DFT results

GW (G0W0@PBE) gives CaS (F-43m) a computed lowest direct band-gap energy E_dir of 5.165 eV. Experimentally, CaS (Fm-3m) has a smallest direct gap of 5.3 eV.
GW (G0W0@PBE) gives α-lithium gallate (R-3m) a computed electronic band gap of 6.13 eV. As measured, LiGaO2 (Pna21) has a band gap of 5.6 eV (powder, optical band gap).
rev-vdW-DF2 gives TiPtSe4 (P-3m1) (-1% equibiaxial strain in (0001)) a mean atomic volume of 21.3 Å³ per atom.
HSE06@PBE predicts that zinc-blende CdTe (F-43m) (at 4 GPa) has a computed lowest direct band-gap energy E_dir of 1.724 eV. In the lab, CdTe (F-43m) at ambient pressure shows a band gap of 1.56 eV (bulk).
PBEsol gives a 2D slab of tungsten ditelluride (in-plane strain: -0.75%, biaxial) a mean nearest-neighbor separation of 2.724 Å, a thickness between the outermost atoms of 4.176 Å, a shortest center-to-vertex distance in the W coordination polyhedron of 2.690 Å and a longest W–X distance (X = first-shell neighbor) of 2.803 Å.
PBE gives In4Al2N3As3 (Cm) an electronic density of states near the Fermi level (within about 0.4 eV) of 0.195 states/eV per atom.
PW91 gives BaAl2SnO6 (P4/mmm) a ΔHf of -2.30 eV/atom.
PBE gives titanium dioxide (P4_2/nmc) (under 2 GPa pressure) a lattice parameter a of 3.387 Å, a lattice parameter c of 5.244 Å, a mass per unit volume of 4.410 g cm⁻³, a mean nearest-neighbor separation of 1.895 Å and an average distance from the Ti site to its 4 nearest neighbors of 1.895 Å. Experiment gives TiO2 (tetragonal) at ambient pressure a density of 4.25 g/cm³ (theoretical (fully dense)).
HSE06 predicts that KRbCr2O3 (R-3m) (at 3 GPa) has a largest atomic spin magnetic moment of 2.585 Bohr magnetons.
PBE gives CsPbBr2Cl (P4/mmm) (-2% equibiaxial strain in (110)) a mean atomic volume of 40.6 Å³ per atom.
PBE+D3(BJ) gives ZrSSe (R3m) (remark: doubtful) a lattice parameter c of 18.37 Å.
PBE gives W2MoO9 (Cmmm) (ε_biax = +2.25% in the (001) plane, all other strains zero) (remark: doubtful: the gap is so narrow that the bands may be inverted) an average electron effective mass of 0.24 m₀.